Simulation summary

At the HSE06@PBE level, the RbC2N3 (100) surface (Pbcm, no. 57) (8.6 Å slab) shows an E_vac − E_CBM of 1.36 eV.
At the HSE06@PBE level, the YTlBr4 (010) surface (Cmmm, no. 65) (5.2 Å slab) shows an E_vac − E_CBM of 2.66 eV.
At the GGA-PBE level, the Pb3C2Ge (11-20) surface (P3m1, no. 156) (4.0 Å slab) shows an E_vac − E_CBM of 4.13 eV.
According to GGA-PBEsol, the ordered Cd0.5Hg0.5S (11-20) surface (R3m, no. 160) (4.2 Å slab) has an E_vac − E_CBM of 4.27 eV.
At the HSEsol level, a sheet of ordered GeSe0.5S0.5 shows an E_vac − E_CBM of 3.09 eV.
According to r²SCAN, the (010) surface of In2AlPAs2 (Imm2) (12.5 Å film) has an E_vac − E_CBM of 3.78 eV.
According to GGA-PBE, the RbK5Cl6 (010) surface (C2/m, no. 12) (13.4 Å slab) has an E_vac − E_CBM of 1.46 eV.
At the PBE0@PBE level, a sheet of hexagonal MoTe2 (thickness of 2 layers) shows an E_vac − E_CBM of 3.29 eV. Experimentally, MoTe2 (P63/mmc) has an electron affinity of 4.14 eV (film, 5.6 nm, UPS valence edge combined with the Tauc gap).
At the AM05 level, the (001) surface of Al4GeO8 (C2/m) (7.6 Å film) shows an E_vac − E_CBM of 5.09 eV.
According to GGA-PBEsol, the (001) surface of HfZrO4 (P21) (10.5 Å film) has an E_vac − E_CBM of 1.47 eV.
According to WC, the HgMg3S3Se (11-20) surface (P3m1, no. 156) (10.3 Å slab) has an E_vac − E_CBM of 3.72 eV.
According to rSCAN, the GaAlPSb (11-20) surface (R3m, no. 160) (8.3 Å slab) has an E_vac − E_CBM of 4.09 eV.